BaMn2P2 in I4/mmm by DFT-PBEsol -> atomic volume 17.7 Å^3/atom
rutile molybdenum dioxide in P42/mnm, no. 136 by DFT-PBEsol -> atomic volume 11.3 Å^3/atom; vs experimental value: volume 11.02 Å³/atom (diffraction)
PbSrHf2O6 in P4/mmm by MACE-MPA-0 (machine-learned potential) -> atomic volume 14.3 Å^3/atom
L10 CoNi by MACE-MPA-0 (machine-learned potential) -> atomic volume 11.0 Å^3/atom
Mg2Cd2HgSe5 in C2, no. 5 by DFT-PBEsol -> atomic volume 27.4 Å^3/atom
ferroelectric LN in R3c, no. 161 by MACE-MPA-0 (machine-learned potential) -> atomic volume 11.2 Å^3/atom; vs experimental value: volume 10.62 Å³/atom (293 K, diffraction)
TaNbCN in P3m1, no. 156 by PET-OMat-S (machine-learned potential) -> atomic volume 11.0 Å^3/atom
LuYO3 in P3m1 by CHGNet 0.3.0 (machine-learned potential) -> atomic volume 13.3 Å^3/atom
strontium magnesium tungstate in I4/m, no. 87 by DFT-r2SCAN -> atomic volume 12.4 Å^3/atom
WTeCrMoO12 in P4, no. 75 by PET-MAD-S 1.6 (machine-learned potential) -> atomic volume 12.6 Å^3/atom
CsTlClBr in P4mm by PET-OMAD-S (machine-learned potential) -> atomic volume 39.2 Å^3/atom
cesium monosilicide in Cmcm, no. 63 by DFT-PBEsol -> atomic volume 36.4 Å^3/atom; vs experimental value: CsSi (P-43n): volume 38.53 Å³/atom (293 K, diffraction)